Computed values

With PBE+U, we obtain for Cr1 F5 Hg2 O1 [P3_1, no. 144] a net magnetization of 0.3 μB per atom.
Calculations on Pt1 Se4 Sn1 [P-3m1, no. 164] (+0.75% biaxial strain in the (0001) plane) with r2SCAN+rVV10 yield a ΔE vs. the undeformed cell of 1.271 meV atom⁻¹ and an average in-plane stress (tensile positive) of 1.081 GPa.
Calculations on In6Se7 [P21/m] with PBEsol yield a V/N of 25 A^3/atom. As measured, In6Se7 (P21) has a volume of 25.55 Å³/atom (diffraction).
Calculations on C1 Ge1 Si2 [P-4m2, no. 115] (-0.8% uniaxial strain along [110]) with PBE yield a density of states within about 0.2 eV of the Fermi energy of 0.203 states/eV per atom, a ⟨vF⟩ of 5.005 10⁵ m/s, a ΔE vs. the undeformed cell of 0.450 meV atom⁻¹ and a tension-positive uniaxial stress of -1.163 GPa.
With PBEsol, we obtain for InSnTe2 [P4/mmm] (-0.5% biaxial strain in the (001) plane) (remark: without LO-TO splitting) a highest-frequency Γ mode without LO–TO splitting of 101 cm^-1.
Calculations on S [P3121] with PBE (remark: doubtful) yield a V/N of 34 A^3/atom. Experiment gives S (Fddd) a volume of 25.76 Å³/atom (298 K, diffraction).
With PET-MAD-S 1.6 (machine-learned potential), we obtain for lithium indium telluride (LiInTe2) [P3m1, no. 156] (+2.25% biaxial strain in the (0001) plane) a frequency of the lowest Γ-point optical mode (negative values denote imaginary frequencies) of 31.98 cm^-1.
With HSE06@PBE, we obtain for zirconium disulfide (ZrS2) [P-3m1, no. 164] a theoretical band gap of 1.6 eV. Measurements on it find a band gap of 1.68 eV (1T).
Calculations on Ge4 Si2 Ta3 [C222, no. 21] (-2% uniaxial strain along [001]) with PBEsol yield a V/N of 15 A^3/atom.
With r2SCAN+D4, we obtain for diindium pentatelluride (In2Te5) [I4/m, no. 87] a frequency of the lowest Γ-point optical mode (negative values denote imaginary frequencies) of 45.68 cm^-1, an average electronic part of the relative permittivity of 12.04 and a polarization-averaged long-wavelength refractive index of 3.469.
Calculations on Au1 P3 Zn1 [C2/m, no. 12] (+1.5% uniaxial strain along [100]) with PBEsol yield a V/N of 18 A^3/atom.
Calculations on Hf6 N8 Ta1 Zr1 [Fmm2, no. 42] with MACE-MPA-0 (machine-learned potential) yield a ΔEf of -1.7 eV/atom.
With PBEsol, we obtain for Mg6PdSb [Amm2] a ΔEf of -0.2 eV/atom.
With PBEsol, we obtain for C3 Hf1 N1 Ti3 [R3m, no. 160] (-1.5% biaxial strain in the (0001) plane) a (0001) out-of-plane strain of 0.787 %.
Calculations on Ba2 Ca1 Hf3 O9 [Amm2, no. 38] with rVV10 yield a theoretical direct gap Eg,dir of 4.018 eV.
Calculations on Ge1 O8 Si3 [Cmmm, no. 65] (+1.5% biaxial strain in the (010) plane) with rigid-ion Morse (force field) yield a V/N of 9 A^3/atom.
Calculations on IrO2 [P42/mnm] with optB88-vdW yield a frequency of the lowest Γ-point optical mode (negative values denote imaginary frequencies) of 158.2 cm^-1.
Calculations on Co4GeTi [P-6m2] with PBEsol yield a net magnetization of 0.0 μB per atom.
With LDA, we obtain for Ge1 Sb1 Sc1 Se5 Sn1 [P3m1, no. 156] (-2% biaxial strain in the (0001) plane) (remark: doubtful: it includes the strain energy of another functional's geometry) a ΔE vs. the undeformed cell of -14.63 meV atom⁻¹.
Calculations on sodium yttrium oxide (NaYO2) [R-3m, no. 166] with PBE+U yield a V/N of 14 A^3/atom. In the lab, NaYO2 (C2/c) shows a volume of 13.62 Å³/atom (diffraction).
Calculations on K2CdZnSb2 [P-6m2] with r2SCAN0 yield a theoretical direct gap Eg,dir of 1.629 eV.
Calculations on Ag3 Nb1 Se4 [Imm2, no. 44] with PET-OMAD-S (machine-learned potential) yield a K0 of 21 GPa.
Calculations on Hf5Co4Ni [P4/mmm] (+3% biaxial strain in the (001) plane) with r2SCAN+rVV10 yield a net magnetization of 0.4 μB per atom.
Calculations on RuNiSi2 [P4/mmm] with PET-OMat-S (machine-learned potential) (remark: without LO-TO splitting) yield a highest-frequency Γ mode without LO–TO splitting of 434 cm^-1.